First-principles data

According to GGA-PBEsol, MnK6Se4 (space group #186) has a largest spin moment on one atom of 4.151 μB.
At the GGA-PBEsol level, the neutral O vacancy (VO) (next to 3 Al) in AlInMgO4 (space group #160) (calculated in a cell of 28 atoms) shows a computed widest gap near the Fermi level of 1.109 eV and a computed gap between filled and empty levels of 1.039 eV.
According to GGA-PBEsol, FeMnS2O8 (space group #12) (remark: doubtful: it includes the strain energy of another functional's geometry) has an energy of mixing from MnSO4 and FeSO4 in the Cmcm structure of -2.383 meV/atom.
At the rev-vdW-DF2 level, a substitutional Mn impurity at the Ti site (MnTi) in β-TiCl3 (1/6 substitution) shows a substitution energy of 2.1 eV.
According to HSE06@PBE, SnGeTe2 (space group #8) has a computed smallest direct gap of 0.737 eV.
At the GGA-PBE level, the (100) surface of Sn2Pb2Au (space group #41) (slab thickness = 13.9 Å) shows a density of states within about 0.2 eV of the Fermi level of 0.500 states/eV per atom.
According to DFT-LDA, a neutral Cd-on-Zn antisite (site 3 of 3) in CdZnO2 (space group P3m1) (36-atom cell, from the pure elements) (remark: doubtful: it includes the strain energy of another functional's geometry) has a formation energy of 0.7 eV.
According to GGA-PBE, the (11-20) surface of PtBaSb (space group #187) (slab thickness = 6.8 Å) (remark: doubtful: it includes the strain energy of another functional's geometry) has a surface energy of 0.7 J/m².
According to LAK, neutral Zr on the Nb site (ZrNb) in NbZrCN (space group #160) (calculated in a cell of 28 atoms) has a density of states within about 0.4 eV of the Fermi level of 0.294 states/eV per atom.
At the GGA-PBEsol level, S substituting for F in rutile MgF2 (space group P42/mnm) (1 in 16) shows a net spin moment of the cell of 1 μB and a largest spin moment on one atom of 0.516 μB.
At the AM05 level, Pt2GeSi (space group Pmc21) (remark: doubtful: it includes the strain energy of another functional's geometry) shows a formation energy of -0.6 eV per atom.
According to r²SCAN, AgCa (space group #166) has an elastic Debye temperature of 210.2 K.
At the GGA-PBE level, the (010) surface of lautite (CuAsS) (slab thickness = 5.7 Å) shows a surface energy of 0.4 J/m².
According to GGA-PBEsol, MnPdNiAl (space group P4mm) has a density of states within about 0.2 eV of the Fermi level of 0.541 states/eV per atom, a mean Fermi velocity of 4.866 10⁵ m/s, a spin polarisation near the Fermi level of -28.00 % and a largest spin moment on one atom of 3.690 μB.
According to PBEsol+D3(BJ), neutral Zn on the Cd site (ZnCd) in ZnCdSeTe (space group #8) ((11-20) biaxial strain ε = +2.25% (indexed on the ordered crystal's axes), 32 atoms per cell, elemental reference states) has a formation energy of 0.2 eV.
At the r²SCAN level, V2MoRu (space group Fm-3m) shows a lattice constant a of 6.046 Å.
At the GGA-PBEsol level, Sr4Al3GaGe4 (space group P-6m2) shows a computed band gap of 0.0 eV.
At the HSE06@PBE level, the (110) surface of NaCl-type SrSe (slab thickness = 6.6 Å) shows an electron affinity of 2.3 eV. As measured, SrSe (Fm-3m) has an electron affinity of 1.77 eV (temperature dependence of conductivity and thermionic emission).
According to r²SCAN, Ga3InSb4 (space group #215) has a lattice constant a of 6.240 Å.
At the GGA-PBE level, Ni substituting for Zn (site 1 of 2) in Mg3CdZn2O6 (space group P3m1) (1 in 6) shows a lattice constant a of 3.343 Å, a lattice constant c of 16.06 Å, a mean distance from the doped site to its 4 nearest neighbours of 1.988 Å and a change in volume per atom of -0.184 %.
According to PBE+D3, Ga3InSe2S2 (space group #156) (remark: doubtful: it includes the strain energy of another functional's geometry) has a formation energy of -0.6 eV per atom.
According to GGA-PBE, the (11-20) surface of Nb3CN2 (space group P-6m2) (7.5 Å film) has a surface energy of 2.7 J/m².
According to GGA-PBE, Ti2RbCP (space group #99) has a volume of 24 Å³ per atom.
According to r²SCAN, the neutral Y vacancy (VY) in M-NbYO4 (calculated in a cell of 24 atoms) has a net spin moment of the cell of 3.002 μB and a largest spin moment on one atom of 0.478 μB.
At the GGA-PBE level, neutral Hf on the Zr site (HfZr) in ZrHfO4 (space group #59) (48-atom supercell, referenced to the pure elements) (remark: doubtful) shows a formation energy of -0.1 eV.
At the LAK level, a substitutional Ga impurity at the Si site (GaSi) (next to 1 Ge and 3 Si) in GeSi3 (space group #156) (1/27 substitution) (remark: doubtful: it includes the strain energy of another functional's geometry) shows a substitution energy of 0.5 eV.
According to GGA-PBE, Al4P3As (space group #38) has a lattice constant a of 3.934 Å, a lattice constant b of 7.865 Å and a lattice constant c of 11.12 Å.
According to PET-MAD-S 1.6 (machine-learned potential), neutral Se on the Te site (SeTe) in MoSeTe (space group #187) (24-atom supercell, referenced to the pure elements) (remark: doubtful: it includes the strain energy of another functional's geometry) has a formation energy of -0.8 eV.
According to GGA-PBE, the neutral N vacancy (VN) (site 1 of 3) in InSc3N4 (space group #69) (32-atom supercell, referenced to the pure elements) has a formation energy of 2.1 eV.
According to PET-OMat-S (machine-learned potential), Ta2N2SeS (space group #99) has an elastic Debye temperature of 378.2 K.
According to GGA-PBE, the (11-20) surface of alpha-GeTe (slab thickness = 4.2 Å) has an electron affinity of 4.1 eV. Experimentally, GeTe (R3m) has an electron affinity of 4.2 eV (2e+20 carriers per cm³, from Al-Al2O3-GeTe junction, tunnelling).
At the MACE-MPA-0 (machine-learned potential) level, Zn4TeSeS2 (space group #111) shows a transverse speed of sound in a polycrystal of 2.321 km/s and an elastic Debye temperature of 269.9 K.